First-principles data

1. TaBa$_2$TlO$_6$ (space group Fm$\bar{3}$m): r²SCAN+rVV10 calculated density 8.47 g/cm3, energy above the convex hull of competing phases -40 meV/atom, crystal binding energy relative to isolated atoms 5.97 eV atom⁻¹
2. NbSiSb (space group Pnma): r²SCAN ΔE$_f$ -0.4 eV atom⁻¹
3. HfYSi (space group I4/mmm): r²SCAN ΔE$_f$ -0.7 eV atom⁻¹
4. MoTe2: monolayer MoTe2 with 3 Mo added, structure 727939: PBEsol energy referenced to the starting point -1.43 eV
5. PtBaP (space group P2$_1$3): r²SCAN volume 24 Å³/atom
6. WO$_3$ (space group P31m): HSE06 calculated minimum direct energy gap 4.29 eV; vs experiment: WO3 (P21/c): smallest direct gap = 3.5 eV (direct optical gap, photoelectrochemical)
7. VAlSr$_2$O$_6$ (space group Fm$\bar{3}$m): r²SCAN+rVV10 volume 11 Å³/atom
8. NiGeSb (space group P2$_1$/c): r²SCAN ΔE$_f$ -0.1 eV atom⁻¹
9. Cu$_2$ThAsN (112) surface (space group Cmcm): r²SCAN r²SCAN adsorption energy E$_{ads}$ of molecularly adsorbed H$_2$ -0.17 eV
10. Be$_4$P$_6$N$_{12}$Se (space group I$\bar{4}$3m): r²SCAN ΔE$_f$ -0.9 eV atom⁻¹
11. ZnBa$_2$TeO$_6$ (space group R$\bar{3}$m): HSE06 calculated energy gap 3.8 eV; vs experiment: band gap = 3.52 eV (12-layer polytype, powder, UV-visible absorption)
12. Pa9Sc (space group P4/nmm): r²SCAN calculated energy gap 0.0 eV
13. InNi$_2$Tm (001) surface (space group Pmma): RPBE DFT-RPBE adsorption energy E$_{ads}$ of H -0.20 eV, DFT-RPBE adsorption energy E$_{ads}$ of N -0.10 eV, RPBE adsorption energy difference E$_{ads}$(H) − E$_{ads}$(N) -0.10 eV
14. ZnPo (space group F-43m): HSE06+D3 ΔE$_f$ -0.3 eV atom⁻¹
15. MoCuO$_4$ (space group I$\bar{4}$): r²SCAN+U largest local moment 0.67 Bohr magnetons, μ_0M_s 0.12 T, E(lowest non-FM order) − E(FM) 2 meV per magnetic atom
16. Be$_2$Cu$_5$Mn (space group I4/mmm): r²SCAN calculated density 7.42 g/cm3, crystal binding energy relative to isolated atoms 3.85 eV atom⁻¹, density of states at the Fermi level 0.262 per eV per atom
17. NaInSe2 (space group R-3m), As on Se's site: the study of a defect (r²SCAN, against HSE06's band edges, with one trapped carrier's self-interaction removed) energy of formation of the defect with the Fermi energy at the gap centre, in the growth limit that favours it 1.29 eV
18. Pt$_2$YPr$_2$ (space group C2/m): r²SCAN (remark: 4f moments left out) magnetization M 0.1 μ_B/atom
19. LiSbTeO$_6$ (space group R3): optB86b-vdW calculated density 5.80 g/cm3, energy above the convex hull of competing phases 32 meV/atom
20. Ni$_3$Gd$_5$ (space group I4/mcm): r²SCAN calculated energy gap 0.0 eV
21. Rh$_2$W (space group Cmcm): r²SCAN volume 14 Å³/atom
22. Ba$_2$Sb (101) surface (space group I4/mmm): r²SCAN+rVV10 surface energy 0.5 J/m²
23. NbO$_5$P (space group P4/nmm): PBEsol mean specific surface energy of the Wulff polyhedron 0.67 J/m², percentage of total facet area from the dominant form in the equilibrium morphology 60 %, equilibrium crystal shape (ECS) flatness 3.52, equilibrium crystal shape (ECS) elongation 1, E$_f$ of a 5 nm nanoparticle -2.449 eV atom⁻¹
24. IrLa (311) surface (space group Fm$\bar{3}$m), same orientation, cut at a different position: PBE (remark: perhaps lowered by a distortion) surface energy 0.5 J/m²